DFT results

* CrFeBr6, free-standing 2D crystal, +0.8% biaxial strain in its plane: DFT-PBE (remark: not the ground state) largest local magnetic moment (spin contribution) 3.802 Bohr magnetons, E_strain 0.698 meV per atom, mean in-plane stress (σxx + σyy)/2 (negative in compression) 0.275 N/m
* MnFe2CoNi8 in Pmm2, -2.4% uniaxial strain along [010]: DFT-PBE average DOS within approximately ±0.4 eV of the Fermi level 0.854 states/eV per atom, DOS spin polarization near EF -39.07 %, largest local magnetic moment (spin contribution) 3.279 Bohr magnetons, E_strain 3.555 meV per atom, uniaxial stress σ (positive in tension) -3.934 GPa
* ordered AlP0.5Sb0.5 in P4/mmm, no. 123: WC average DOS within approximately ±0.2 eV of the Fermi level 0.512 states/eV per atom
* Al4As3P in P-43m: GW (G₀W₀@PBE) calculated lowest direct bandgap 1.912 eV
* rock salt VC in Fm-3m, no. 225, -1% biaxial strain in the (001) plane: DFT (r2SCAN) crystal density 5.949 g/cm³, average nearest-neighbor distance 2.053 Å, min. C–1NN distance 2.053 Å, maximum first-shell C–neighbour separation r_max 2.083 Å, strain perpendicular to the (001) plane 0.452 %; vs observed: unstrained VC (face-centred cubic, Fm-3m): density 5.77 g/cm³
* L12 TiPd3, on the lattice of TiZn3: WC average Fermi velocity 2.601 10⁵ m/s
* KLiTa2O6 in R3, no. 146, +2.4% biaxial strain in the (0001) plane: DFT-PBE strain perpendicular to the (0001) plane -1.697 %
* Ti4NiCu3Al4 in Pm: PET-OMat-S (machine-learned potential) (remark: without LO-TO splitting) highest optical phonon frequency at Γ 503 cm^-1
* Y2HfTiO7 in Cm, no. 8: DFT-PBE (remark: doubtful: it includes the strain energy of another functional's geometry) enthalpy of formation -3.5 eV atom⁻¹
* Hf2WC3 in I4/mmm, no. 139: DFT (r2SCAN) calculated band gap 0.0 eV
* NiAl2 in Cmcm, no. 63: DFT-PBE calculated band gap 0.0 eV
* ZrPtS2Se2 in C2/m, +0.5% biaxial strain in the (100) plane: DFT (LDA) average volume per atom 20 Å³/atom
* Cs6OI4 in R-3c, no. 167: DFT-PBE crystal density 3.757 g/cm³, average nearest-neighbor distance 3.306 Å, unit-cell parameter a 14.71 Å, c 18.70 Å, average distance from the I site to the atoms in its nearest-neighbour shell 4.024 Å
* GaP in R-3m, no. 166: DFT-PBE average volume per atom 21 Å³/atom; vs observed: GaP (F-43m): volume 20.24 Å³/atom (diffraction)
* matlockite-type BaFI in P4/nmm, no. 129, +1.6% uniaxial strain along [100]: DFT-PBEsol calculated band gap 3.7 eV
* Mg2LaTaO6 in R-3, no. 148, -2% biaxial strain in the (0001) plane: MACE-MPA-0 (machine-learned potential) E_strain 10.83 meV per atom, average in-plane stress (σxx + σyy)/2 (tensile > 0) -6.701 GPa
* AlB5N6 in P-62m: PBE+D3(BJ) unit-cell parameter a 4.527 Å, c 6.445 Å, crystal density 2.397 g/cm³, average nearest-neighbor distance 1.486 Å, min. B–1NN distance 1.411 Å, maximum first-shell B–neighbour separation r_max 1.510 Å
* BaCo2Bi2O in P4/mmm: DFT-PBEsol average DOS within approximately ±0.2 eV of the Fermi level 1.041 states/eV per atom, DOS spin polarization near EF -29.92 %, largest local magnetic moment (spin contribution) 1.224 Bohr magnetons
* chalcopyrite CuBSe2 in I-42d: RPBE average volume per atom 18 Å³/atom
* LiB in P6_3/mmc, no. 194: DFT-PBEsol average DOS within approximately ±0.2 eV of the Fermi level 0.139 states/eV per atom
* Ga3NO3 in P6_3/m, no. 176, +1% biaxial strain in the (0001) plane: PET-OMAD-S (machine-learned potential) average volume per atom 13 Å³/atom
* ordered PbSi0.5Ge1.5 in Cm, no. 8: DFT (r2SCAN) enthalpy of formation 0.2 eV atom⁻¹
* TiSe in Pnma, no. 62: DFT-PBEsol average DOS within approximately ±0.4 eV of the Fermi level 0.617 states/eV per atom
* ordered Ga0.125Al0.875N in P3m1, no. 156, -2.25% biaxial strain in the (0001) plane: HSE06@PBE calculated lowest direct bandgap 4.765 eV
* ordered MoSe1.75Te0.25 in Pm, no. 6, +4.5% biaxial strain in the (001) plane: HSEsol calculated lowest direct bandgap 1.246 eV
* ordered Si0.5Ge0.5 in I-4m2, no. 119: MACE-MPA-0 (machine-learned potential) average volume per atom 17 Å³/atom
* PdCo3 in Pmmm, no. 47: DFT-PBE net spin moment 1.4 μB/atom
* Sr2HfZrO6 in P4/mmm, no. 123: DFT-PBEsol (remark: doubtful) orientationally averaged effective hole mass (harmonic average) 1.242 m₀
* WMoSe2Te2 in P3m1, +2% biaxial strain in the (0001) plane: optB88-vdW E_strain 10.15 meV per atom, average in-plane stress (σxx + σyy)/2 (tensile > 0) 3.218 GPa
* CsInClBr in P4mm, no. 99: GW (G₀W₀@PBE) calculated band gap 4.1 eV
* LaYAlScO6 in R3: MACE-MPA-0 (machine-learned potential) enthalpy of formation -3.4 eV atom⁻¹
* ordered Hf0.5Zr0.5Se2 in P-4m2, no. 115, at 1 GPa: DFT-PBEsol average volume per atom 23 Å³/atom